crystal	symmetry	case	functional	remark	result	lab value
GeSi5	P3m1, trigonal	(11-20) face, 7.8 Å film, hydrogen-capped	PBE0@PBE	-	computed band-gap energy 2.5 eV	-
ordered Ga0.5Al0.5N	P3m1, trigonal	Al_Ga⁰ defect, under -2% of biaxial strain in the (0001) plane, 36-atom cell, from the pure elements	DFT (LDA)	doubtful: it includes the strain energy of another functional's geometry	formation enthalpy -1.9 eV	-
GeSiN2O	P21	Al substituting for Si, 1 in 6	DFT-r2SCAN	doubtful: it includes the strain energy of another functional's geometry	energy of substitution 1.9 eV	-
GaAlP2	P3m1	(11-20) surface, 9.7 Å film	DFT-r2SCAN	doubtful: it includes the strain energy of another functional's geometry	specific surface energy 0.9 J/m2	-
HfVS4	P2/m, monoclinic	-	PBE+D3(BJ)	-	formation enthalpy -1.3 eV atom⁻¹	-
Sn2GeSe6	-	isolated sheet	DFT-PBE	-	CBM depth below vacuum 5.5 eV	-
BiSbSTe2	R3m	sheet, 1 layer	PBE+D3(BJ)	-	formation enthalpy -0.2 eV atom⁻¹	-
AuInTe2	R3m, rhombohedral	Ag_Au defect, 1 in 7	DFT-PBEsol	-	density of states within about 0.4 eV of the Fermi energy 0.223 states/eV per atom	-
ordered AlP0.75As0.25	R3m, rhombohedral	C_As defect, 1 in 4	DFT-PBE	doubtful: the moment doesn't fit the electron count, so bands are partly filled on this k-mesh	computed largest energy gap near the Fermi level 1.182 eV; computed gap between the highest occupied and lowest unoccupied levels 0.000 eV	-
Zr4GeSb7	Pm, monoclinic	V_Sb⁰ defect (site 7 of 7), 24-atom cell	DFT-r2SCAN	-	avg. 1NN radial relaxation around the defect (+ outward, − inward) -0.084 Å; maximum host-atom displacement 0.281 Å	-
orthorhombic silicon diphosphide	Pbam, orthorhombic	-	r2SCAN+D3(BJ)	-	a 9.854 Å; cell length b 14.39 Å; unit-cell parameter c 3.433 Å; volumetric mass density 2.457 g/cm^3; average nearest-neighbor distance 2.241 Å; average interlayer spacing 7.194 Å	a = 10.08, b = 13.98, c = 3.436 Å (on the paper's own axes)
ordered GeS1.25Se0.75	Cm, monoclinic	-	DFT-PBEsol	-	average distance d_avg from Ge to the 6 nearest atoms 2.471 Å	-
ordered GaSe0.5S0.5	P3m1, trigonal	isolated sheet, 4 layers	r2SCAN+D3(BJ)	doubtful	CBM depth below vacuum 4.3 eV	-
NaZnH3	Pm-3m	-	DFT-r2SCAN	-	density of states within about 0.4 eV of the Fermi energy 0.049 states/eV per atom	-
ordered Cd0.5Zn0.5Te	I-42d, tetragonal	(110) face, 4.4 Å film	DFT-PBEsol	-	ionization potential (IP) 5.4 eV	-
TaNi3	Pmmn, orthorhombic	(100) face, 6.4 Å film	DFT-PBEsol	doubtful: it includes the strain energy of another functional's geometry	specific surface energy 2.8 J/m2	-
ordered PdSi0.75Ge0.25	R3, rhombohedral	-	PET-OMAD-S (machine-learned potential)	-	incompressibility 156 GPa	-
boron nitride (BN)	P-6m2, hexagonal	isolated sheet, 3 layers	DFT-r2SCAN	-	ionization potential (IP) 6.0 eV	-
wurtzite ZnO	P63mc	(10-10) surface, 5.7 Å film	DFT-PBEsol	-	computed E_g (direct) 1.509 eV	bulk ZnO (P63mc): band gap = 3.34 eV
ordered Sn0.5Ge0.5Se	P21/m, monoclinic	-	optB88-vdW	doubtful: it includes the strain energy of another functional's geometry	formation enthalpy -0.4 eV atom⁻¹	-
CaBGeP	-	(100) slab, about 8 Å thick (on the ordered crystal's own axes)	DFT-r2SCAN	-	density of states within about 0.2 eV of the Fermi energy 0.251 states/eV per atom	-
NbWMo	Fmm2, orthorhombic	(100) face, 7.9 Å film	DFT-PBE	-	density of states within about 0.2 eV of the Fermi energy 0.998 states/eV per atom	-
Co2TaNb5S12	P321, trigonal	-	DFT-PBEsol	-	volumetric mass density 5.971 g/cm^3; average nearest-neighbor distance 2.331 Å; a 5.680 Å; unit-cell parameter c 11.43 Å; average distance d_avg from Ta to the 6 nearest atoms 2.456 Å; average distance d_avg from Nb to the 6 nearest atoms 2.461 Å	-
Co2Ni3Cu2	R3m, rhombohedral	(11-20) face, 5.0 Å film	DFT-PBE	-	magnetization M 0.8 μ_B/atom	-
3R-MoSSe	R3m, rhombohedral	isolated sheet, 2 layers	PBE+D3(BJ)	-	average nearest-neighbor distance 2.446 Å; z_max − z_min of the atomic positions 9.403 Å; average interlayer spacing 6.160 Å	-
TaSnSe4	P2/m, monoclinic	-	PBE+D3(BJ)	-	average interlayer spacing 5.906 Å	-
Ni2TlS2	I4/mmm	(100) surface, 7.4 Å film	DFT-r2SCAN	-	density of states within about 0.2 eV of the Fermi energy 0.927 states/eV per atom	-
Hf2CN	R-3m, rhombohedral	V_N⁰ defect, 28-atom cell	rev-vdW-DF2	-	density of states within about 0.4 eV of the Fermi energy 0.216 states/eV per atom	-
InAlO3	R32, rhombohedral	-	DFT-PBE	-	formation enthalpy -2.2 eV atom⁻¹	-
antifluorite diiridium phosphide	-	(111) face, 6.5 Å film	r2SCAN+rVV10	doubtful: it includes the strain energy of another functional's geometry	specific surface energy 2.3 J/m2	-
In9Al2GaTe3Se9	P31m, trigonal	-	PET-MAD-S 1.6+D3(BJ) (machine-learned potential)	-	volume per atom 29 Å³/atom	-
Ir2RhCo9	P-62m, hexagonal	-	DFT-PBE	-	volume per atom 12 Å³/atom	-